DFT results

formula; space group; case; measured; theory; cell volume per atom [Å3/atom]
RuFe; #166; -; -; DFT-r2SCAN; 13
TiCeGe2; #11; -; -; DFT-r2SCAN; 21
Ag2NiZr; #63; -; -; DFT-r2SCAN; 17
Ti3N4; #63; -; -; DFT-r2SCAN; 10
Sc2NiO4; #91; -; -; r²SCAN+U; 12
Al8Mn4La; #139; -; -; DFT-r2SCAN; 16
N2O13Zr4PSF11; #1; -; -; HSEsol; 20
SnCa2PF3; #164; -; -; DFT-r2SCAN; 18
Cu3Nb2Hf2; #191; no spin; -; DFT-r2SCAN; 16
NaAuHfO3; C2/c; -; -; DFT-r2SCAN; 14
Ti5Li2Se8; #8; -; -; DFT-r2SCAN; 19
Co9Si; Imma; -; -; DFT-r2SCAN; 11
Sn2Au3Cs3; #166; -; -; DFT-r2SCAN; 40
Cu6Si8CO22F4; #2; -; -; r²SCAN+U+rVV10; 13
BaTi(BO3)2; P63/m; -; BaTi(BO3)2 (R-3): volume = 11.92 Å³/atom (diffraction); r²SCAN+rVV10; 12
VSiAs; Pnma; -; -; r²SCAN+rVV10; 14
MgTcO3; R3c; -; -; DFT-HSE06; 10
gamma-MnO2H; -; -; volume = 8.45 Å³/atom (diffraction); r²SCAN+U; 9
Cs3Sb2Br9; P-3m1; -; volume = 37.80 Å³/atom (diffraction); r²SCAN+rVV10; 37
Sn2Tl2S3; #199; -; -; r²SCAN+rVV10; 31
BiAuSc2O6; I4/mcm; -; -; r²SCAN+rVV10; 12
ScSiBi4; #13; -; -; r²SCAN+rVV10; 30
MoBeO4; #82; -; -; DFT-r2SCAN; 19
MgZnScAlS5; P3m1; -; -; optB86b-vdW; 20